DFT results

Ta₂MoSi₂C₅ (P3m1), P3m1-ordered, unlike-pair fraction 21%; PBEsol; volume: 12.2 Å³/atom
Lu₄FeMg₃ (P4/mmm); r2SCAN; volume: 23.5 Å³/atom
BaCuO6I (P-31c); SevenNet-l3i5 (machine-learned potential); volume: 15.4 Å³/atom
Rh₃Mg₂In (P4/mmm); PBEsol; volume: 15.2 Å³/atom
Ta₇Ir (Pm-3); M06-SX; volume: 17.8 Å³/atom
Li₂RaPbSe₄ (I-42m); PET-MAD-S 1.6 (machine-learned potential); volume: 29.6 Å³/atom
CsMgP (P4/nmm); r2SCAN; volume: 29.3 Å³/atom
NiPd5Si3 (I-4m2), -0.5% uniaxial strain along [100]; PBEsol; volume: 14.6 Å³/atom
In₅PAs₄ (R-3m); r2SCAN; volume: 22.5 Å³/atom
Sc₉Al₃N₂ (P-3m1), under biaxial strain of +1.5% in the (0001) plane; r2SCAN; volume: 19.1 Å³/atom
Ta₂W₅ (C2/m); EAM (force field); volume: 16.4 Å³/atom
InGaB4As6 (Cm), -1% uniaxial strain along [001]; PBEsol; volume: 16.8 Å³/atom
Y₂ScInN₄ (I-4m2); PBEsol; volume: 13.2 Å³/atom
Ru₂CoAl₄ (R-3m); MACE-MPA-0 (machine-learned potential); volume: 14.4 Å³/atom
Hf5Ru3 (P4/mmm); PBEsol; volume: 17.6 Å³/atom
CaAg2 (Imma); CHGNet 0.3.0 (machine-learned potential); volume: 23.7 Å³/atom; vs observed: volume 23.05 Å³/atom (diffraction)
Cu₂PtNiAl₄ (Fmm2); r²SCAN+rVV10; volume: 12.9 Å³/atom
cubic MoC (Fm-3m); MS2; volume: 10.3 Å³/atom
Sr₄Rh₃P (Pmm2); PET-OMat-S (machine-learned potential); volume: 27.4 Å³/atom
TaRu₇ (Fm-3m); SevenNet-0 (machine-learned potential); volume: 14.4 Å³/atom
LaTaN₂O (Fmmm), uniaxially strained by +3% along [100]; r2SCAN; volume: 13.4 Å³/atom
La2AlSi (Amm2); PET-OMat-S (machine-learned potential); volume: 27.3 Å³/atom
Ga₅B₃N₇As (P3m1); r²SCAN+rVV10; volume: 10.6 Å³/atom
RhSn₄ (P3₁21), external pressure of 2 GPa; PET-OMAD-S (machine-learned potential); volume: 22.2 Å³/atom
hexagonal SrNiO₃ (P6₃/mmc), external pressure of 3 GPa; PBEsol; volume: 11.4 Å³/atom
W3CrO12 (Cm), at 20 GPa; rev-vdW-DF2; volume: 12.3 Å³/atom
C₈H₉FN₂O₃ (P-1); HSE06+D3; volume: 9.0 Å³/atom
C₃H₅ClN₂O (P2₁/c); rVV10; volume: 10.3 Å³/atom; vs observed: volume 10.48 Å³/atom (173 K, diffraction)
PbSrCrSnO6 (F-43m); GAM; volume: 13.1 Å³/atom
Ba₅Bi₂OTe (P4/mmm); SCAN; volume: 39.2 Å³/atom
SnZn₇S₇Se (P3m1); PET-MAD-S 1.6 (machine-learned potential); volume: 21.1 Å³/atom
CsNbCl₆ (F-43m); HSE06; volume: 37.2 Å³/atom